DFT results

compound, case, measured, method, calculated smallest direct gap [eV]
α-PbO2-type germanium oxide, +1.5% shear strain between [010] and [100], "unstrained GeO2 (rutile, P42/mnm): band gap 4.68 eV (10 K, optical absorption)", HSE06, 4.020